First-principles data

- Zr6CO2 (P-31m): MACE-MPA-0 (machine-learned potential) arithmetic mean of the Voigt and Reuss shear moduli 67.69 GPa, aggregate Young's modulus Y (VRH) 178.4 GPa, second-order elastic constant C11 256.2 GPa, second-order elastic constant C12 115.5 GPa, second-order elastic constant C13 117.2 GPa, second-order elastic constant C33 260.8 GPa
- orthorhombic ZnGa2O4 (Cmcm): HSE06 theoretical lowest direct band-gap energy E_dir 3.925 eV
- Ir2In2Al (C2/m): PBEsol density of electronic states g(E) within roughly 0.4 eV on either side of the Fermi level 0.337 states/eV per atom, highest Γ-point phonon frequency of the simulation cell 429.4 cm^-1
- rhombohedral ordered Mg0.2Zn0.8S0.8Se0.2 (R3m): r2SCAN formation energy from the elements -1.1 eV/atom
- tetragonal LaLuCu2O2Se2 (P4mm): r²SCAN+D4 CBM effective mass 0.27 m₀
- tetragonal TiAu2 (P4/nmm): LDA atomic volume 16 Å3/atom [experimental value: TiAu2 (I4/mmm): volume = 16.74 Å³/atom (diffraction)]
- hexagonal MoNiRu (P-6m2): HSE06 lowest zone-center optical phonon frequency (negative if imaginary) -32.97 cm^-1
- tetragonal W2IrRu (P4/mmm): PBEsol theoretical VBM–CBM gap 0.0 eV
- Mg4BiPN6 (Cm): HSE06 theoretical lowest direct band-gap energy E_dir 2.854 eV
- Hf6PtAl2 (P-62m), at 8 GPa: HSEsol theoretical VBM–CBM gap 0.0 eV
- monoclinic Ir4CuPd5 (P2/m): r2SCAN density 15.84 g/cm^3, nearest-neighbor distance averaged over all atoms 2.683 angstrom, cell parameter a 4.723 angstrom, b 2.737 angstrom, unit-cell edge length c 11.17 angstrom, conventional-cell β 97.94 °
- HfAl2Si (I-4m2): OFR2 density of electronic states g(E) within roughly 0.2 eV on either side of the Fermi level 0.242 states/eV per atom, average band velocity magnitude at E_F 5.104 10⁵ m/s
- rhombohedral CSi3 (R-3m): HSE06 theoretical VBM–CBM gap 0.0 eV
- tetragonal Sc6Co3NiZn2 (I4mm): r2SCAN (remark: doubtful) formation energy from the elements -0.4 eV/atom
- B3 BeS, +2% uniaxial strain along [110]: r2SCAN E(ε) − E(0) 2.946 meV atom⁻¹, uniaxial stress (+ tensile, − compressive) 3.303 GPa
- TiPtAu2 (P4/mmm): r2SCAN (remark: doubtful: two programs disagree under PBEsol) total magnetic moment per atom 0.4 μB per atom